Ti2Sr2O5 in P4/mmm, neutral O vacancy (site 1 of 2), 36-atom cell; GGA-PBEsol (remark: doubtful: the cell isn't fully relaxed); electronic DOS in a window of about ±0.4 eV centered on the Fermi energy 0.365 states/eV per atom
Sn4TiZrHf10Ge2 in Imm2; GGA-PBEsol; electronic DOS in a window of about ±0.4 eV centered on the Fermi energy 0.507 states/eV per atom; alloy formation enthalpy from the Amm2 parent compounds Hf5ZrSn2Ge and Hf5TiSn2Ge 2.656 meV/atom
Ga4CaSr in F-43m, Na-on-Sr substitution, 25% Na; v2-sregTM; electronic DOS in a window of about ±0.4 eV centered on the Fermi energy 0.451 states/eV per atom
Zn3Pt4Ta in P4/mmm, Ga-on-Zn substitution (site 2 of 2), 16.7% Ga; MS-B86bl; electronic DOS in a window of about ±0.4 eV centered on the Fermi energy 0.343 states/eV per atom
NbHf2C3 in P-3m1, neutral Hf vacancy, 24-atom cell; HSE; electronic DOS in a window of about ±0.4 eV centered on the Fermi energy 0.218 states/eV per atom
Al4FeLa in Pmma, Zn-on-Al substitution (next to 6 Al, 2 Fe and 4 La), 1 in 16; r²SCAN; electronic DOS in a window of about ±0.4 eV centered on the Fermi energy 0.603 states/eV per atom
GeSi4C4Sn in Cm, Al-on-Ge substitution, 1 in 5; r²SCAN; electronic DOS in a window of about ±0.4 eV centered on the Fermi energy 0.086 states/eV per atom
SnPtS2Te2 in P3m1, Cl substituting for S (site 1 of 2), 1 in 8; vdW-DF; electronic DOS in a window of about ±0.4 eV centered on the Fermi energy 0.395 states/eV per atom
Pd3Sr2 in C2/c; r²SCAN+rVV10; electronic DOS in a window of about ±0.4 eV centered on the Fermi energy 0.285 states/eV per atom
Co2CsSe2 in I4/mmm; r²SCAN+rVV10; electronic DOS in a window of about ±0.4 eV centered on the Fermi energy 0.500 states/eV per atom; spin polarisation in the vicinity of the Fermi level -55.27 %; highest spin moment of any atom 2.222 μ_B [experiment: ordered moment 0.52 μB (single crystal, for Co, SQUID-VSM magnetisation)]
CuY4SeS2 in P2/m; DFT-LDA; electronic DOS in a window of about ±0.4 eV centered on the Fermi energy 0.535 states/eV per atom
Ni3Co8Rh5 in P3m1; TM; electronic DOS in a window of about ±0.4 eV centered on the Fermi energy 1.103 states/eV per atom; spin polarisation in the vicinity of the Fermi level -35.85 %; highest spin moment of any atom 1.910 μ_B
Ti3TaMo8 in Immm, Cr substituting for Mo (next to 9 Mo, 2 Ta and 3 Ti), 1 in 24; BEEF-vdW; electronic DOS in a window of about ±0.4 eV centered on the Fermi energy 0.791 states/eV per atom
Cs4O5At in I4, neutral O vacancy (site 2 of 2), 30-atom cell; HSEsol (remark: doubtful: the average over energy may be far from the value at the Fermi level itself, and can even change the other way); electronic DOS in a window of about ±0.4 eV centered on the Fermi energy 0.187 states/eV per atom
Cr4WHf in F-43m; HSE; electronic DOS in a window of about ±0.4 eV centered on the Fermi energy 0.588 states/eV per atom
Pt2IrMn in P4/mmm; HSE; electronic DOS in a window of about ±0.4 eV centered on the Fermi energy 0.555 states/eV per atom; highest spin moment of any atom 4.297 μ_B
Co3Ni5 in Cmmm, Au substituting for Ni (site 3 of 3), 1 in 20; GGA-PBEsol; electronic DOS in a window of about ±0.4 eV centered on the Fermi energy 1.244 states/eV per atom; spin polarisation in the vicinity of the Fermi level -71.06 %; total magnetic moment per cell 32.6 μ_B; highest spin moment of any atom 1.733 μ_B
Au2Sr2Sb in C2/m, neutral Au interstitial, 30-atom cell; GGA-PBEsol (remark: doubtful: it relaxed to a cell whose proportions differ from the given one's by over 8%); electronic DOS in a window of about ±0.4 eV centered on the Fermi energy 0.407 states/eV per atom
Sn2Zn2La3 in Immm, neutral O interstitial, 35-atom cell; GGA-PBEsol; electronic DOS in a window of about ±0.4 eV centered on the Fermi energy 0.808 states/eV per atom
Ti2Ta3C5 in R-3m; r²SCAN+SOC; electronic DOS in a window of about ±0.4 eV centered on the Fermi energy 0.279 states/eV per atom
PbSn2HgTe4 in P2/m; GGA-PBEsol; electronic DOS in a window of about ±0.4 eV centered on the Fermi energy 0.355 states/eV per atom; arithmetic mean of the Voigt and Reuss shear moduli 14.07 GPa; Hill Young's modulus E_H 38.41 GPa; polycrystalline Poisson's ratio ν (Hill average) 0.365
Zr3Pd12In in P4/mmm, Cd substituting for Pd (site 3 of 5), 1 in 24; r²SCAN+SOC (remark: doubtful: the average over energy may be far from the value at the Fermi level itself, and can even change the other way); electronic DOS in a window of about ±0.4 eV centered on the Fermi energy 0.344 states/eV per atom
L12-ordered Pt3Cr, Au-on-Pt substitution, 1 in 24; GAM; electronic DOS in a window of about ±0.4 eV centered on the Fermi energy 1.226 states/eV per atom; spin polarisation in the vicinity of the Fermi level 53.36 %; total magnetic moment per cell 22.7 μ_B; highest spin moment of any atom 3.099 μ_B
Ti2AgAl3 in R-3m, neutral Al vacancy, 24-atom cell; MS-PBEl; electronic DOS in a window of about ±0.4 eV centered on the Fermi energy 0.591 states/eV per atom; spin polarisation in the vicinity of the Fermi level -19.44 %
TiS in P-6m2, Sc substituting for Ti, 1 in 18; r²SCAN; electronic DOS in a window of about ±0.4 eV centered on the Fermi energy 0.387 states/eV per atom
VW2GeSi5 in I4mm; OFR2; electronic DOS in a window of about ±0.4 eV centered on the Fermi energy 0.259 states/eV per atom
Ni4CrZr in F-43m, Ta-on-Zr substitution, 1 in 4; vdW-DF-cx (remark: not the ground state); electronic DOS in a window of about ±0.4 eV centered on the Fermi energy 1.024 states/eV per atom; spin polarisation in the vicinity of the Fermi level 8.65 %; total magnetic moment per cell 17.68 μ_B; highest spin moment of any atom 3.089 μ_B
AlCu2Ni6Ca3 in C2/m, neutral Cu vacancy, 36-atom cell; HSE12; electronic DOS in a window of about ±0.4 eV centered on the Fermi energy 0.298 states/eV per atom
NbZr3O in Pm-3m; GGA-PBEsol; electronic DOS in a window of about ±0.4 eV centered on the Fermi energy 0.905 states/eV per atom
Ga2Co2Ge in P-3m1, Sn-on-Ga substitution, 1 in 12; GGA-PBEsol; electronic DOS in a window of about ±0.4 eV centered on the Fermi energy 0.609 states/eV per atom
CaPtAs in I41md, Si substituting for As (site 1 of 3), 16.7% Si; mBEEF; electronic DOS in a window of about ±0.4 eV centered on the Fermi energy 0.403 states/eV per atom
La5Si2Te in Fmmm, neutral La vacancy (3-fold site), 32-atom cell; r²SCAN (remark: doubtful: this method may have relaxed the cell to another structure than the given one); electronic DOS in a window of about ±0.4 eV centered on the Fermi energy 0.984 states/eV per atom